Computed values

Calculations on Si2GeAl (Cm) with DFT-r2SCAN yield a volume of 17.1 Å³ per atom.
With SevenNet-0 (machine-learned potential), we obtain for Sc<sub>3</sub>YC<sub>2</sub>Se<sub>2</sub> (P3m1) an arithmetic mean of the Voigt and Reuss shear moduli of 61.83 GPa, a Young's modulus (Voigt–Reuss–Hill average) of 156.4 GPa, an elastic tensor component C<sub>11</sub> of 178.1 GPa, an elastic tensor component C<sub>12</sub> of 63.90 GPa, an elastic tensor component C<sub>13</sub> of 72.55 GPa and an elastic tensor component C<sub>33</sub> of 234.0 GPa.
Calculations on the indium antimonide InSb (P4/nmm) with DFT-PBEsol yield a theoretical band gap E<sub>g</sub> of 0.00 eV. When InSb (sphalerite, F-43m) is measured, the band gap is 0.18 eV (at Γ).
With HSE06+BSE, we obtain for K2N3Br (P4/mbm) a binding energy E<sub>b</sub> of the lowest-energy direct exciton of 2.389 eV and an index of refraction n at a wavelength of 589 nm accounting for electron-hole attraction of 1.787.
Calculations on ordered Rb<sub>0.5</sub>K<sub>1.5</sub>ZnAsH (Pm) (uniaxial strain ε = -1.2% along [001]) with GW (G0W0@PBEsol) yield a theoretical band gap E<sub>g</sub> of 2.46 eV.
With DFT-PBEsol, we obtain for the sodium silver gold fluoride Na<sub>3</sub>AgAu<sub>2</sub>F<sub>6</sub> (C2/m) a direction-averaged optical dielectric constant of 3.829 and a directionally averaged long-wavelength refractive index of 1.957.
Calculations on intermetallic Sc<sub>2</sub>PdAl<sub>6</sub> (P-3m1) with optB88-vdW yield a volume of 17.8 Å³ per atom.
With PET-OMat-S (machine-learned potential), we obtain for Ga<sub>7</sub>As<sub>5</sub>Sb<sub>2</sub> (I-4m2) an elastic tensor component C<sub>44</sub> of 44.03 GPa, a Poisson's ratio from the Hill-averaged bulk and shear moduli of 0.239, an empirically predicted hardness H<sub>V</sub> of 5.208 GPa, a longitudinal wave speed c<sub>L</sub> in a polycrystal of 4.425 km s⁻¹, a transverse elastic wave velocity in the polycrystal of 2.591 km s⁻¹ and an elastic-constant Debye temperature T<sub>D</sub> of 290.5 K.
Calculations on D022 Ni<sub>3</sub>Ta (I4/mmm) (+1.2% biaxial strain parallel to (100)) with EAM (force field) yield a volume of 12.0 Å³ per atom. Experimentally, unstrained Ni3Ta (I4/mmm) has a volume of 12.26 Å³/atom (diffraction).
Calculations on Ag3AuSe2 (R-3m) with DFT-PBEsol (remark: without LO-TO splitting) yield a highest optical phonon frequency at Γ of 276 cm^-1.
With DFT-r2SCAN, we obtain for SnAu<sub>2</sub>MgSSe<sub>3</sub> (Cm) a ΔE<sub>f</sub> of -0.46 eV per atom.
With DFT-PBEsol, we obtain for Ag2CdSiS2Se2 (Fmm2) a bulk modulus B of 63 GPa.
Calculations on In<sub>2</sub>B<sub>5</sub>N<sub>6</sub>P (R3m) with DFT-HSE06 yield a theoretical band gap E<sub>g</sub> of 0.00 eV.
With DFT-r2SCAN, we obtain for NaGeCl3 (R3c) (+1.5% biaxial strain in the (0001) plane) a lattice constant a of 7.292 Å, a unit-cell edge length c of 19.77 Å, a density of 2.210 g/cm3, a mean distance to the closest neighbouring atom of 2.451 Å, a minimum first-shell coordination distance d<sub>min</sub> of Cl of 2.372 Å and a largest Cl–ligand distance in the first coordination shell of 2.372 Å.
Calculations on the gallium nitride GaN (P4<sub>2</sub>/mnm) (at p = 8 GPa) with Tersoff (force field) yield a volume of 11.7 Å³ per atom. When GaN (P63mc) at ambient pressure is measured, the volume is 11.52 Å³/atom (diffraction).
Calculations on the aluminum bismuth selenide AlBiSe (P2<sub>1</sub>/m) (uniaxial strain ε = +2.4% along [010]) with DFT (LDA) yield a volume of 28.6 Å³ per atom.